compound	symmetry	system	method	result	lab value
LiScSn	#216	-	GGA-PBE	cell length a 6.328 Å	-
MgO₆Zn₅	#156	N on the O site (site 3 of 6), N doping level: 5.56%	GGA-PBEsol	cell length a 3.245 Å; cell length c 15.69 Å; average bond length at the dopant site (4 nearest neighbors) 1.994 Å; ΔV/V (per-atom volumes) 0.544 %	-
Sc2Ge2Te5	P-3m1	Sb substituting for Te (next to 6 Ge), 1 in 20	rev-vdW-DF2	cell length a 4.152 Å; cell length c 17.08 Å; average bond length at the dopant site (6 nearest neighbors) 2.877 Å; ΔV/V (per-atom volumes) -0.762 %	-
ordered Mg₀.₂₅Zn₀.₇₅O	#156	Au on the Mg site, 1 of 4 replaced	GGA-PBE	cell length a 3.292 Å; cell length c 10.74 Å; average bond length at the dopant site (4 nearest neighbors) 2.249 Å; ΔV/V (per-atom volumes) 2.055 %	-
Si2GeO6	C2	-	GGA-PBE	cell length a 8.806 Å; length of lattice vector b 4.999 Å; cell length c 5.573 Å; β (conventional cell) 90.66 degrees	-
MoN₂Zr	#187	C on the N site, 1 of 18 replaced	r2SCAN meta-GGA	cell length a 2.985 Å; cell length c 5.687 Å; average bond length at the dopant site (7 nearest neighbors) 2.276 Å; ΔV/V (per-atom volumes) 0.143 %	-
full-Heusler Co₂SnTi	-	In on the Sn site, 1 of 8 replaced	r2SCAN meta-GGA	cell length a 6.058 Å; average bond length at the dopant site (8 nearest neighbors) 2.640 Å; ΔV/V (per-atom volumes) -0.058 %	-
ordered Ga₀.₇₅In₀.₂₅Sb	#8	Mg on the In site, 1 of 4 replaced	GGA-PBE	cell length a 16.62 Å; length of lattice vector b 4.403 Å; cell length c 7.751 Å; average bond length at the dopant site (4 nearest neighbors) 2.772 Å; ΔV/V (per-atom volumes) -0.602 %	-
ordered Sb₂S₁.₅Se₁.₅	#6	As on the Se site (site 3 of 6), As doping level: 16.7%	r2SCAN+D3(BJ)	cell length a 11.04 Å; length of lattice vector b 3.902 Å; cell length c 12.07 Å; average bond length at the dopant site (3 nearest neighbors) 2.695 Å; ΔV/V (per-atom volumes) -0.412 %	-
GaTe	-	2D form	GGA-PBE	cell length a 4.134 Å; average nearest-neighbour interatomic distance 2.588 Å; thickness between the outermost atoms 5.018 Å; mean bond length at the Te site for 3-fold coordination 2.705 Å	-
ordered Sn₀.₅GeSi₁.₅N₄	#6	Ga on the Ge site (site 1 of 2), 1 of 4 replaced	GGA-PBEsol	cell length a 7.956 Å; length of lattice vector b 3.052 Å; cell length c 7.954 Å; average bond length at the dopant site (4 nearest neighbors) 1.894 Å; ΔV/V (per-atom volumes) 0.930 %	-
Ba₂Mg	#140	-	GGA-PBEsol	cell length a 8.897 Å; cell length c 7.182 Å	-
alpha-O₂Te	#92	-	r2SCAN meta-GGA	cell length a 4.834 Å; cell length c 7.670 Å	a = 4.79 Å (α (paratellurite), single crystal)
ordered Cd₀.₇₅Zn₀.₂₅Se	#156	Al on the Cd site (site 1 of 3), Al doping level: 16.7%	GGA-PBEsol	cell length a 4.227 Å; cell length c 13.68 Å; average bond length at the dopant site (4 nearest neighbors) 2.498 Å; ΔV/V (per-atom volumes) -1.135 %	-
C₂HfSi	#1	N on the C site (site 6 of 8), 1 of 16 replaced	GGA-PBEsol	cell length a 3.273 Å; length of lattice vector b 5.744 Å; cell length c 10.95 Å; average bond length at the dopant site (4 nearest neighbors) 2.022 Å; ΔV/V (per-atom volumes) -2.029 %	-
Cd3SeTe2	P3m1	As substituting for Te (site 3 of 4), 1 in 12	GGA-PBEsol	cell length a 4.461 Å; cell length c 22.11 Å; average bond length at the dopant site (4 nearest neighbors) 2.577 Å; ΔV/V (per-atom volumes) -1.289 %	-
AlB₄Zr	#47	Cd on the Al site, 12.5% cadmium, +1% biaxial epitaxial strain on (001), i.e. {10-10} referred to the hexagonal parent cell	GGA-PBE	cell length a 3.143 Å; length of lattice vector b 3.458 Å; cell length c 5.321 Å; average bond length at the dopant site (12 nearest neighbors) 2.549 Å; ΔV/V (per-atom volumes) 0.423 %	-
Co	#225	-	GGA-PBE	cell length a 3.515 Å	a = 3.55 Å (fcc (β), 293 K)
ordered Cd₀.₅Hg₀.₅Se	#31	-	GGA-PBE	cell length a 4.406 Å; length of lattice vector b 8.804 Å; cell length c 6.233 Å; mass per unit volume 6.469 g/cm^3; average nearest-neighbour interatomic distance 2.691 Å; mean bond length at the Hg site for 4-fold coordination 2.708 Å	-
GeNiPdSi	#25	-	GGA-PBE	cell length a 3.333 Å; length of lattice vector b 3.371 Å; cell length c 4.990 Å; mass per unit volume 7.874 g/cm^3; average nearest-neighbour interatomic distance 2.393 Å; shortest interatomic distance d_min 2.383 Å	-
AsO₄Tl₃	#173	-	GGA-PBE	cell length a 9.116 Å; cell length c 5.366 Å	a = 8.526, c = 5.238 Å (single crystal, 298 K, single-crystal X-ray diffraction)
InTe	#160	-	r2SCAN+D3(BJ)	cell length a 4.318 Å; cell length c 26.71 Å	-
C15b Laves phase Cu₄MgSn	-	In on the Mg site, 1 of 4 replaced	r2SCAN meta-GGA	cell length a 7.018 Å; average bond length at the dopant site (16 nearest neighbors) 2.966 Å; ΔV/V (per-atom volumes) 1.208 %	-
GeSi2N4	P21/m	O substituting for N (site 4 of 4), 1 in 16	DFT-LDA	cell length a 7.704 Å; length of lattice vector b 2.966 Å; cell length c 7.771 Å; average bond length at the dopant site (3 nearest neighbors) 1.804 Å; ΔV/V (per-atom volumes) 1.234 %	-